{"compound": "Ca3Cu2O4Cl2", "space_group": "I4/mmm", "system": "-2.4% uniaxial strain along [001]", "method": "PET-OMat-S (machine-learned potential)", "energy difference ΔE with respect to the unstrained lattice [meV/atom]": 1.029, "longitudinal stress in uniaxial tension (+) or compression (−) [GPa]": -1.056}
{"compound": "CaTi2SnO6", "space_group": "Fm-3m", "method": "PBEsol", "calculated band-gap energy [eV]": 1.37}
{"compound": "ordered Hf0.5Zr0.5O2", "space_group": "Pmmn", "method": "GW (G0W0 from PBE)", "calculated minimum direct band gap [eV]": 5.789}
{"compound": "B1 GaAs", "observed": "GaAs (F-43m): highest zone-centre phonon 267.5 cm⁻¹ (zone-centre TO phonon)", "method": "PBE", "remark": "without LO-TO splitting", "top zone-centre optical mode [cm⁻¹]": 111}
{"compound": "NbZr2O6", "space_group": "I4/mmm", "method": "PBEsol", "enthalpy of formation [eV per atom]": -3.13}
{"compound": "Co2Pt3Si10", "space_group": "I4/mmm", "method": "r2SCAN", "length of lattice vector a [Å]": 3.860, "length of lattice vector c [Å]": 29.06, "density [g/cm³]": 7.547, "⟨dNN⟩ [Å]": 2.373, "smallest first-neighbour distance of silicon [Å]": 2.313, "longest center-to-vertex distance in the Si coordination polyhedron [Å]": 2.730}
{"compound": "NiMoAl10", "space_group": "P312", "system": "-1.5% biaxial strain in the (0001) plane, other dimensions held", "method": "rSCAN", "D(E) averaged from about 0.4 eV below to about 0.4 eV above EF [states/eV per atom]": 0.466}
{"compound": "NbMo2CN2", "space_group": "P-6m2", "system": "+0.5% biaxial strain in the (11-20) plane", "method": "PET-OMat-S (machine-learned potential)", "volume per atom [A^3/atom]": 10.6}
{"compound": "MgZr3", "space_group": "Pm-3m", "method": "EAM (force field)", "K0 [GPa]": 107}
{"compound": "WTi3Si4", "space_group": "Pmm2", "system": "-1% uniaxial strain along [001]", "method": "r2SCAN", "longest center-to-vertex distance in the Si coordination polyhedron [Å]": 3.025, "mean transverse normal strain [%]": 0.348}
{"compound": "kagome FeSn", "space_group": "P6/mmm", "observed": "ordered moment 1.85 μB (hexagonal kagome (CoSn type), for Fe, 100 K)", "method": "r2SCAN", "remark": "not the ground state", "D(E) averaged from about 0.2 eV below to about 0.2 eV above EF [states/eV per atom]": 0.469, "spin polarisation near the Fermi level [%]": 0.04, "largest local spin magnetic moment μ_spin [Bohr magnetons]": 2.576}
{"compound": "cubic Mg2Sn", "observed": "volume 25.80 Å³/atom (diffraction)", "method": "MACE-MPA-0 (machine-learned potential)", "volume per atom [A^3/atom]": 25.9}